Computed values

Task: estimate the MACE-MPA-0 (machine-learned potential) result for BeO in P42/mnm.
Answer: volume per atom 7.2 A^3/atom
In the lab, BeO (P42/mnm) shows a volume of 6.97 Å³/atom (diffraction).

Q: What does HSE give for Rh₉Ta₂Zr in P-3m1, no. 164 (+1% [11-20] uniaxial strain)?
A: The volume per atom is 14.5 A^3/atom.

Q: What does r²SCAN give for CsLu2F7 in Cmmm?
A: The volume per atom is 16.9 A^3/atom.

Task: estimate the GGA-PBEsol result for AgMo₄RuW₂ in Pmmm, no. 47.
Answer: volume per atom 15.3 A^3/atom

Q: What does HSE12s give for Zr2Zn3Si in Pmm2?
A: The volume per atom is 16.9 A^3/atom.

Task: estimate the HISS result for N₂SeZr₂ in P6₃/mmc, no. 194.
Answer: volume per atom 15.1 A^3/atom

Task: estimate the rev-vdW-DF2 result for Li₂O (lithia) in P-3m1, no. 164.
Answer: volume per atom 10.7 A^3/atom
Measurements on Li2O (Fm-3m) find a volume of 8.26 Å³/atom (diffraction).

Q: What does DFT-LDA give for Zr3Pd4As4 in I-42m?
A: The volume per atom is 19.6 A^3/atom.